DFT results

[r²SCAN with HSE06 band edges] monoclinic zinc diarsenide, O_As, site 4e at 0.07 0.74 0.89, in the growth that favours it most: defect formation energy at the valence band maximum (q = +1) = 2.09 eV, defect formation energy at the valence band maximum (q = 0) = 2.13 eV, defect formation energy at the valence band maximum (q = -1) = 2.48 eV
[DFT-r2SCAN] antiperovskite Ca3PbO, (100)-oriented surface, terminated by a half layer of Ca2O, with CaPb beneath (remark: The ionisation energy lies outside the usual range, so it may be wrong): surface energy per unit area = 1.1 J/m²
[r²SCAN with HSE06 band edges] Ba3SrSb2O9 in P-1, #2, V_O, site 2i at 0.05 0.56 0.23 (remark: further charges may be stable): emission FWHM at room temperature for electron capture in charge state +1 = 0.73 eV
[r²SCAN+rVV10 with HSE06 band edges] Sr3AlP3 in Cmce, Sr vacancy, site 8f at 0 0.17 0.15: emission FWHM at room temperature for electron capture in charge state -1 = 0.33 eV
[r²SCAN with HSE06 band edges] ordered Ga0.75Al0.25P in P-43m, #215, V_Ga: no. of unpaired electrons for defect charge +3 = 0.00, no. of unpaired electrons for defect charge +1 = 0.00, no. of unpaired electrons for defect charge -1 = 2, no. of unpaired electrons for defect charge -2 = 1, no. of unpaired electrons for defect charge -3 = 0.00
[DFT-r2SCAN] 4H-silicon carbide, (P_C–C_i) defect complex (remark: P_C–C_i(0) is lower with its parts further apart): association energy (P_C (q = +1) + C_i (q = -1) → (P_C-C_i) (q = 0), positive means attraction) = 0.51 eV
[DFT-r2SCAN] SrCu2GeSi in I4mm, #107, (103)-oriented surface, Cu-terminated, with Ge beneath: vacuum work function = 3.6 eV
[DFT-HSE06] bixbyite yttrium oxide, Ar_i migration, q=0 (remark: this method missed its lab check): ΔEm for three-dimensional migration = 1.80 eV
[PBE0] zinc oxide, (N_O–Na_Zn) defect complex (remark: the host may rearrange around N_O(+3); a level of Na_Zn may be missing): association energy (N_O (q = +3) + Na_Zn (q = -1) → (N_O-Na_Zn) (q = +2), positive means attraction) = 1.94 eV
[r²SCAN with HSE06 band edges] β-magnesium molybdate, Tb_Mg, site 4i at 0.2 0 0.36, in the growth that favours it most (remark: further charges may be stable): defect formation energy at the valence band maximum (q = +1) = -2.44 eV, defect formation energy at the valence band maximum (q = 0) = 1.12 eV
[r²SCAN+rVV10] InSbS3 in Pnma, #62: Sb–S nearest-neighbor distance = 2.53 angstrom, In–S nearest-neighbor distance = 2.56 angstrom
[DFT-r2SCAN] ordered ZnSe0.2S0.8 in I-4m2, #119, (100)-oriented surface, Zn5SeS4-terminated, with Zn5SeS4 beneath: out-of-plane displacement of outer sulfur atoms (positive away from the slab centre) = 0.09 angstrom, out-of-plane displacement of outer selenium atoms (positive away from the slab centre) = 0.28 angstrom
[DFT-r2SCAN] strontium nitrate in Pa-3, #205: volume = 13 Å^3/atom; vs experimental value: volume = 13.23 Å³/atom (diffraction)
[DFT-HSE06] Zn2SiO5 in Imm2, #44, (100)-oriented surface, terminated by 2 Zn, with 2 O beneath, from the bulk band edges: E_vac − E_CBM = 3.4 eV
[DFT-r2SCAN] NaGaCr2O8 in C2/m, #12, (001)-oriented surface, terminated by a half layer of Na, with O beneath: out-of-plane displacement of outer sodium atoms (positive away from the slab centre) = -0.21 angstrom
[DFT-r2SCAN] GdRu2P2 in I4/mmm, #139, (001)-oriented surface, terminated by a half layer of Gd, with P beneath: out-of-plane displacement of outer gadolinium atoms (positive away from the slab centre) = -0.24 angstrom
[DFT-r2SCAN] AgCuAl2Se4 in I-42m, (103) surface, ending in half a plane of Ag over Se: surface energy per unit area = 0.4 J/m²
[r²SCAN+rVV10] molybdenum trioxide in Cmcm, #63: energy above the ground-state hull = 47 meV atom⁻¹, cohesive energy of the solid = 5.68 eV per atom, density ρ = 4.87 g/cc; vs experimental value: MoO3 (Pnma): density = 4.69 g/cm³ (298 K); MoO3 (rhombic, Pnma): cohesive energy = 5.5367 eV per atom (0 K)
[DD-RSH-CAM] ordered Mg0.75Hg0.25S in Pmn21, #31, Li_Hg: ε(-/+) − Ev = 1.18 eV, Ec − ε(-/+) = 2.88 eV
[r²SCAN with HSE06 band edges] GaAlO3 in R32, #155, N_O, site 9e at 0.71 0 0.5 (remark: further charges may be stable): ε(-/0) − Ev = 2.61 eV, Ec − ε(-/0) = 3.41 eV
[r²SCAN with HSE06 band edges] CaAu2O4 in I41/a, #88, C_O: no. of unpaired electrons for defect charge +1 = 1, no. of unpaired electrons for defect charge 0 = 0.00, no. of unpaired electrons for defect charge -1 = 1, no. of unpaired electrons for defect charge -2 = 0.00
[DFT-r2SCAN] AuCu3-type ScIn3, neutral V_In, In-rich: defect formation enthalpy ΔHf = 0.4 eV
[r²SCAN+rVV10] GexCr1−xTe (x = 0.633) in R3m, #160, random solid solution: average first-neighbour Ge–Te interatomic distance = 2.95 angstrom, average first-neighbour Cr–Te interatomic distance = 2.88 angstrom
[DFT-r2SCAN] Cu3VTe3S in R3m, #160, (11-20)-oriented surface, terminated by Te (out of CuTe), with Cu (out of CuTe) and CuVTeS beneath: average surface stress (fxx + fyy)/2 (positive in tension) = 0.2 N/m
[r²SCAN with HSE06 band edges] CuMgVO4 in Cmcm, #63, Cu_Mg: emission FWHM at room temperature for electron capture in charge state 0 = 0.36 eV
[DFT-HSE06] HfZrO4 in Pc, La on Hf's site next to W on Hf's site, an ordered alloy (remark: some electrons of La_Hf–W_Hf(-5) may be the host's own; La_Hf–W_Hf(-5) may not be converged; some electrons of W_Hf(-6) may be the host's own; W_Hf(-6) may not be converged; the host may rearrange around W_Hf(-6)): association energy (n-type limit, EF = Ec, positive means attraction) = -0.02 eV
[DFT-HSE06] C22H8F8 in P-1, #2, S_F, site 2i at 0.49 0.99 0.35: ε(-/0) − Ev = 1.80 eV, Ec − ε(-/0) = 1.63 eV
[DFT-r2SCAN] TaxTi1−xB2 (x = 0.25) in P6/mmm, #191, random solid solution: formation energy from the elements = -1.0 eV per atom
[DFT-HSE06] monoclinic hafnium oxide, Ta_i migration, q=+5: migration energy (Em) parallel to [1 0 1] = 2.35 eV
[r²SCAN+rVV10 with HSE06 band edges] C8H4F3N in P21/c, #14, Cl_F, site 4e at 0.2 0.61 0.25, in equilibrium with the phases into which the crystal would decompose: defect formation energy at mid-gap = 0.81 eV
[DFT-HSE06] ordered Cd0.25Zn0.75Te in P-43m, #215, Te_Cd (remark: further charges may be stable): ε(+/2+) − Ev = 0.30 eV, Ec − ε(+/2+) = 1.74 eV, ε(0/+) − Ev = 0.51 eV, Ec − ε(0/+) = 1.53 eV, ε(2-/0) − Ev = 1.52 eV, Ec − ε(2-/0) = 0.52 eV
[r²SCAN+rVV10] TeSe in P1, #1, neutral V_Se, site 1a at 0.5 0.23 0.68, Se-rich: defect formation enthalpy ΔHf = 1.1 eV